Calculated properties

As measured, WSi2 (I4/mmm) has a volume of 13.48 Å³/atom (diffraction). When tetragonal tungsten disilicide (I4/mmm, No. 139) is calculated with SevenNet-0 (machine-learned potential), the volume is 13.7 Å³/atom.
When HfSnSi2O8 (I-4m2) (+3% biaxial strain in the (110) plane) is calculated with PBE, the volume is 11.4 Å³/atom.
Experimentally, InSb (F-43m) has a volume of 34.12 Å³/atom (diffraction). We ran PET-OMAD-S (machine-learned potential) on indium antimonide (InSb) and found that its volume is 34.6 Å³/atom.
When HfZrN2 (P-6m2) is calculated with PBEsol, the volume is 11.6 Å³/atom.